DFT results

| formula | symmetry | method | remark | calculated energy gap [eV] | observed |
|---|---|---|---|---|---|
| ErLaS<sub>3</sub> | Pnma | HSE06 hybrid DFT | 4f levels left out | 1.62 | band gap = 1.6 eV (diffuse reflectance) |
| Ba<sub>4</sub>F<sub>2</sub>O<sub>3</sub> | C2/m | HSE06 hybrid DFT | - | 4.21 | - |
| AtMnSe | Pmmn | HSE06 hybrid DFT | - | 0.00 | - |
| Ag<sub>2</sub>Cl<sub>9</sub>Rb<sub>3</sub>U | C2/m | HSE06 hybrid DFT | - | 2.09 | - |
| Sc2MgGa9 | P4/mmm | r2SCAN meta-GGA | - | 0.00 | - |
| köttigite (Zn<sub>3</sub>(AsO<sub>4</sub>)<sub>2</sub>·8H<sub>2</sub>O) | - | HSE06 hybrid DFT | - | 5.42 | - |
| Fe3V2Sb(PO4)6 | R3 | HSE06 hybrid DFT | - | 1.71 | - |
| O<sub>6</sub>Pb<sub>3</sub>Te | R-3 | r2SCAN meta-GGA | - | 2.48 | - |
| Ba2CuZn6Al | R-3m | r2SCAN meta-GGA | - | 0.00 | - |
| C<sub>14</sub>H<sub>15</sub>ClO<sub>2</sub> | P2<sub>1</sub> | HSE06 hybrid DFT | - | 4.91 | - |
| Zr2CuBi3 | P-4m2 | HSE06 hybrid DFT | - | 0.00 | - |
| H<sub>6</sub>Mg<sub>7</sub>O<sub>14</sub>Si<sub>2</sub> | P6<sub>3</sub> | HSE06 hybrid DFT | - | 6.71 | - |
| Au<sub>5</sub>Sc<sub>4</sub>Zr | Pmmm | r2SCAN meta-GGA | - | 0.00 | - |
| GeIn<sub>4</sub>S<sub>3</sub> | Pmmn | HSE06 hybrid DFT | - | 0.00 | - |
| AcPdAs | P63/mmc | HSE06 hybrid DFT | - | 0.00 | - |
| yttrium monosilicide (YSi) | P2<sub>1</sub>/m | r2SCAN meta-GGA | - | 0.00 | YSi (Cmcm): band gap = 0 eV (metallic, no gap) |
| CuFrPuS<sub>3</sub> | Cmcm | r2SCAN+rVV10 | - | 0.27 | - |
| Ho<sub>2</sub>InNi<sub>2</sub> | P4/mbm | r2SCAN meta-GGA | 4f levels left out | 0.00 | - |
| Ba2LuCrO6 | Fm-3m | HSE06 hybrid DFT | - | 1.81 | - |
| SSeZr | Pmn2<sub>1</sub> | HSE06 hybrid DFT | - | 1.38 | SSeZr (P-3m1): band gap = 1.46 eV (single crystal, n-type, approximate) |
| AlPt<sub>2</sub>Y | Pnma | r2SCAN meta-GGA | - | 0.00 | - |
| P<sub>2</sub>PmS<sub>7</sub>Tl<sub>2</sub> | C2/m | HSE06 hybrid DFT | 4f levels left out | 3.03 | - |
| Au<sub>4</sub>Cu<sub>2</sub>Zn<sub>3</sub> | C2/m | r2SCAN meta-GGA | - | 0.00 | - |
| Cs4CaCd3Br12 | Im-3m | HSE06 hybrid DFT | - | 2.92 | - |